## rhombohedral Al2In6P3As5 (No. 160)
PET-OMat-S (machine-learned potential) results
volume: 26.8 Å³/atom

## SnSi7C8 (R3m), +2% biaxial strain in the (0001) plane
DFT-PBEsol results
volume: 11.4 Å³/atom

## trigonal Cd3SnSTe3 (No. 156), biaxial ε_∥ = -0.8%, (11-20) plane
DFT-r2SCAN results
energy relative to the unstrained cell: 0.742 meV/atom
mean in-plane stress, positive in tension: -0.364 GPa

## monoclinic WLuMg2O6 (No. 12)
PET-OMAD-S (machine-learned potential) results
volume: 11.9 Å³/atom

## Mn4HgO5 (I4/m), spins alternating (001) planes
DFT-r2SCAN results
lattice constant a: 7.379 Å
lattice constant c: 4.321 Å
density: 7.062 g/cm³
mean distance to the nearest neighbour: 2.081 Å

## rhombohedral VAg3Sc3Te8 (No. 166)
DFT-r2SCAN results
theoretical band gap: 0.00 eV

## rhombohedral Pb2HgBa4 (No. 166)
DFT-PBEsol results
energy of formation: -0.58 eV/atom

## Ga (R-3m), -2.25% biaxial strain in the (0001) plane, other dimensions held
DFT-PBEsol results
remark: doubtful
energy relative to the unstrained cell: 9.456 meV/atom

## LN-type SnZnO3, +1.5% biaxial strain in (11-20), no Poisson relaxation
rigid-ion Morse (force field) results
energy relative to the unstrained cell: 6.266 meV/atom
mean in-plane stress, positive in tension: 5.849 GPa

## tetragonal C4H12I2CuN20 (No. 104)
rVV10 results
remark: without LO-TO splitting
top optical phonon: 3446 cm-1

## orthorhombic PbPt6Ta (No. 65), P4/mmm ordering
DFT-r2SCAN results
lattice constant a: 5.683 Å
lattice constant b: 5.684 Å
lattice constant c: 8.173 Å
density: 19.61 g/cm³
mean distance to the nearest neighbour: 2.773 Å

## tetragonal In5Fe2Zr (No. 139)
PET-OMat-S (machine-learned potential) results
volume: 19.7 Å³/atom

## monoclinic GaBr2 (No. 8)
r2SCAN+rVV10 results
density: 3.925 g/cm³
mean distance to the nearest neighbour: 2.460 Å
lattice constant c: 6.305 Å
β of the conventional cell: 126.3 °
mean distance from the Br site to its first shell of neighbours: 2.341 Å
experiment: GaBr2 (phase not stated): density = 3.46 g/cm³

## orthorhombic GaZnF5 (No. 71)
PBEsol+D3(BJ) results
remark: doubtful
hole mass (harmonic mean over directions): 3.140 m_e

## triclinic C8H6N2O2S4 (No. 2), under an applied pressure of 6 GPa
HSE06+D3 results
theoretical smallest direct gap: 1.360 eV
hole mass (harmonic mean over directions): 0.425 m_e

## monoclinic Zn2SSe (No. 8), under uniaxial strain of -0.5% in the [100] direction
DFT-r2SCAN results
lattice constant a: 14.41 Å
lattice constant b: 3.908 Å
lattice constant c: 6.752 Å
density: 4.763 g/cm³
mean distance to the nearest neighbour: 2.366 Å
shortest distance from S to its first shell of neighbours: 2.331 Å

## Sc4CoCu3 (P4/mmm)
AM05 results
volume: 16.1 Å³/atom

## hexagonal Cu2ZrSb (No. 194)
AM05 results
theoretical band gap: 0.00 eV

## CoPtAl2 (P21), -1.5% uniaxial strain along [100]
DFT-HSE06 results
remark: doubtful
energy relative to the unstrained cell: 2.415 meV/atom
uniaxial stress, positive in tension: -3.800 GPa

## Au2InSn4 (R-3m)
WC results
remark: doubtful
density of states within about 0.2 eV of the Fermi level: 0.433 states/eV per atom

## quaternary Heusler GaCoFeMn, biaxial ε_∥ = +1.5%, (001) plane
PBEsol+SOC results
net moment: 0.76 μB/atom
experiment: unstrained GaCoFeMn (F-43m): saturation moment per atom = 0.8 μB (5 K, SQUID magnetometry)

## Cu2Al3 (P-3m1), +0.8% biaxial strain in the (10-10) plane
MN15-L results
density of states within about 0.2 eV of the Fermi level: 0.218 states/eV per atom

## pyrite-type GeO2
r2SCAN+SOC results
theoretical band gap: 1.92 eV
experiment: GeO2 (rutile, P42/mnm): band gap = 4.68 eV (10 K, optical absorption)

## C54 TiGe2 (No. 70)
optB88-vdW results
density of states within about 0.2 eV of the Fermi level: 0.375 states/eV per atom